Simulation summary

CdZnSe2 in P-4m2, No. 115
functional: GGA-PBEsol
atomic volume: 25.1 Å³/atom

SnO2 in P-3m1, No. 164
functional: LDA
atomic volume: 12.9 Å³/atom
measured: SnO2 (P42/mnm): volume = 11.92 Å³/atom (diffraction)

orthorhombic LaTaO4, -1% axial strain in the [010] direction
functional: r²SCAN
atomic volume: 13.6 Å³/atom
measured: unstrained LaTaO4 (Cmc21): volume = 13.61 Å³/atom (diffraction)

MgGeAs2 in Pna2_1, No. 33
functional: PET-MAD-S 1.6 (machine-learned potential)
atomic volume: 24.9 Å³/atom

MgCdHgSeTe2 in P1, No. 1
functional: LDA
atomic volume: 31.2 Å³/atom

AuSn in Fddd
functional: WC
atomic volume: 22.2 Å³/atom
measured: AuSn (P63/mmc): volume = 22.35 Å³/atom (diffraction)

Ba2CaSnSeS3 in Pm, No. 6
functional: PET-MAD-S 1.6 (machine-learned potential)
atomic volume: 29.1 Å³/atom

Ga2AlBSb4 in P3m1, +1% biaxial strain in the (0001) plane
functional: r²SCAN
atomic volume: 26.7 Å³/atom

Cd3SnSeTe3 in R3m, No. 160
functional: GGA-PBEsol
atomic volume: 34.6 Å³/atom

Ba3P2O2Se6 in P-3m1, +1.5% biaxial strain in the (0001) plane
functional: GGA-PBEsol
atomic volume: 27.4 Å³/atom

Pb3SnS2Se2 in R-3m, No. 166
functional: GGA-PBEsol
atomic volume: 26.4 Å³/atom

Ag2CdSnSe4 in Pm, No. 6
functional: HISS
atomic volume: 28.3 Å³/atom

VCu4 in C2/m, No. 12
functional: HSE06
remark: not the ground state
atomic volume: 12.8 Å³/atom

MoNi4 in R-3m
functional: EAM (force field)
atomic volume: 12.1 Å³/atom
measured: MoNi4 (I4/m): volume = 11.66 Å³/atom (diffraction)

zinc blende AlAs
functional: LDA
atomic volume: 22.4 Å³/atom
measured: volume = 22.67 Å³/atom (diffraction)

rock-salt GaTe in Fm-3m, +0.75% biaxial strain in the (001) plane
functional: HSE06
atomic volume: 25.1 Å³/atom
measured: unstrained GaTe (C2/m): volume = 29.94 Å³/atom (diffraction)